Simulation summary

## rhombohedral intermetallic YIr$_2$Zn (space group R3m)
HISS results
V/N: 18.8 Å³ per atom

## monoclinic intermetallic Sc$_6$NiRu$_2$Ir$_3$ (space group C2/m)
HISS results
electronic density of states near the Fermi level (within about 0.4 eV): 0.258 states/eV per atom

## LuTaS4 (space group C2/c), +1% uniaxial strain along [001]
HSE12+SOC results
lowest zone-center optical phonon frequency (negative if imaginary): 70.34 cm-1

## trigonal Cs$_3$F$_2$I (space group P$\bar{3}$m1)
DFT (r2SCAN) results
enthalpy of formation: -2.48 eV/atom

## monoclinic ordered Sn$_{0.5}$Ge$_{0.5}$Se$_2$ (space group C2/m)
BEEF-vdW results
enthalpy of formation: -0.20 eV/atom

## hexagonal intermetallic MgTi$_5$ (space group P$\bar{6}$m2)
rVV10 results
electronic density of states near the Fermi level (within about 0.2 eV): 1.047 states/eV per atom

## tetragonal intermetallic NbRuNiAl (space group I$\bar{4}$m2), at 6 GPa
DFT (PBEsol) results
calculated E$_{gap}$: 0.00 eV

## triclinic TiZr$_2$Se$_3$S$_3$ (space group P1)
r2SCAN+D3(BJ) results
V/N: 23.1 Å³ per atom

## tetragonal gold gallium telluride AuGaTe$_2$ (space group I$\bar{4}$2d)
SOGGA results
compression modulus: 57 GPa

## Zr3S3SeTe2 (space group Cm), -3% biaxial strain in the (001) plane
rVV10 results
remark: without LO-TO splitting
highest phonon wavenumber at q = 0 (without LO–TO splitting): 334 cm-1

## Ta2SiGe (space group Cmmm)
LDA (VWN) results
electronic density of states near the Fermi level (within about 0.2 eV): 0.438 states/eV per atom
⟨v$_F$⟩: 7.165 10⁵ m/s

## trigonal Ga$_3$PAs$_2$ (space group P3m1), +0.5% uniaxial strain along [0001]
PBEsol on HSE06 bands + spin-orbit coupling results
μ$_n$ (directional avg., T = 300 K): 4887 cm²/(V s)
electron mobility along the stress direction at 300 K: 4864 cm²/(V s)
average μ$_e$ perpendicular to the stress direction at T = 300 K: 4898 cm²/(V s)
hole mobility μ$_h$ at 300 K (averaged over directions): 572.6 cm²/(V s)
μ$_h$ along the stress axis at 300 K: 189.6 cm²/(V s)
mean transverse hole mobility μ$_h$ (⊥ loading axis, T = 300 K): 764.1 cm²/(V s)

## rhombohedral intermetallic MnCo$_4$Ga$_3$ (space group R$\bar{3}$m), -3.6% biaxial strain in the (0001) plane, other dimensions held
DFT (PBEsol) results
electronic density of states near the Fermi level (within about 0.2 eV): 0.489 states/eV per atom
spin polarisation of the electronic states near the Fermi level: 54.18 %
maximum local spin moment: 2.709 μB
E$_{strain}$: 51.26 meV/atom
average in-plane stress (σ$_{xx}$ + σ$_{yy}$)/2 (tensile > 0): -22.12 GPa

## AlGa3GeSb2Te (space group Cm)
DFT (PBEsol) results
compression modulus: 52 GPa

## orthorhombic intermetallic PdNiAuIn (space group Pmmm), -3% biaxial strain in the (001) plane
hybrid DFT (HSE06) results
remark: without LO-TO splitting
highest phonon wavenumber at q = 0 (without LO–TO splitting): 218 cm-1

## AlB2-type MgB$_2$
PET-OMAD-S (machine-learned potential) results
compression modulus: 153 GPa
experiment: bulk modulus = 151 GPa (X-ray powder diffraction in diamond anvil cell)

## AgLaF4 (space group P4/mmm)
DFT (PBEsol) results
calculated minimum direct energy gap: 2.650 eV

## triclinic vanadium tantalum tungsten germanide V$_2$TaWGe$_8$ (space group P$\bar{1}$)
r2SCAN+SOC results
electronic density of states near the Fermi level (within about 0.4 eV): 0.338 states/eV per atom
E$_{mix}$ (ref. VTaGe$_4$ and VWGe$_4$, both C2/m): -1.342 meV/atom

## tetragonal Cu$_2$CaGeTe$_4$ (space group I$\bar{4}$2m), -2.4% biaxial strain in the (100) plane
DFT (r2SCAN) results
calculated E$_{gap}$: 0.72 eV

## rhombohedral vanadium niobium molybdenum phosphide VNbMoP$_3$ (space group R3), +1.6% biaxial strain in the (0001) plane
r2SCAN+D3(BJ)-ATM results
electronic density of states near the Fermi level (within about 0.2 eV): 0.471 states/eV per atom
E$_{strain}$: 6.206 meV/atom
average in-plane stress (σ$_{xx}$ + σ$_{yy}$)/2 (tensile > 0): 4.395 GPa

## tetragonal ordered KNa$_{0.5}$Li$_{0.5}$S (space group P$\bar{4}$m2)
DFT (PBEsol) results
compression modulus: 28 GPa

## tetragonal intermetallic TiIrAgAl$_6$ (space group P4mm)
WC results
electronic density of states near the Fermi level (within about 0.2 eV): 0.398 states/eV per atom

## rhombohedral barium palladium germanide Ba$_2$PdGe (space group R3m)
DFT (r2SCAN) results
V/N: 39.7 Å³ per atom

## rhombohedral cesium potassium sulfide CsKS (space group R$\bar{3}$m)
DFT (r2SCAN) results
V/N: 39.7 Å³ per atom

## monoclinic Sr$_2$Ag$_4$AlPbGe$_2$ (space group C2)
PET-MAD-S 1.6 (machine-learned potential) results
V/N: 23.0 Å³ per atom

## RhAsTe (space group Pca21)
PET-MAD-S 1.6 (machine-learned potential) results
enthalpy of formation: -0.55 eV/atom

## HfSi5C6 (space group R3)
PET-OMAD-S (machine-learned potential) results
shear modulus (VRH average): 122.0 GPa
Young's modulus (Voigt–Reuss–Hill average): 302.7 GPa
C$_{11}$: 371.8 GPa
C$_{12}$: 147.7 GPa
C$_{13}$: 92.89 GPa
C$_{33}$: 346.1 GPa

## rhombohedral MgCN$_2$ (space group R$\bar{3}$m), +3% uniaxial strain along [0001]
DFT (LDA) results
V/N: 10.7 Å³ per atom

## HfZrSe3Te (space group P3m1)
rev-vdW-DF2 results
electronic density of states near the Fermi level (within about 0.2 eV): 0.202 states/eV per atom

## rhombohedral magnesium cadmium palladium silicide MgCdPd$_3$Si (space group R3m), -0.8% uniaxial strain along [1-100]
hybrid DFT (HSE06) results
electronic density of states near the Fermi level (within about 0.2 eV): 0.141 states/eV per atom
E$_{strain}$: 0.479 meV/atom
longitudinal stress in uniaxial tension (+) or compression (−): -1.201 GPa

## tetragonal intermetallic Sc$_2$NbZn (space group P4/mmm)
PBEsol+DMFT results
maximum PM-phase persistent d-shell moment: 0.112 μB
highest instantaneous on-site magnetic moment of the d electrons: 1.802 μB
QP mass enhancement: 1.051

## tetragonal magnesium vanadium germanide MgVGe (space group P4/nmm), at 4 GPa
DFT (PBEsol) results
electronic density of states near the Fermi level (within about 0.2 eV): 0.507 states/eV per atom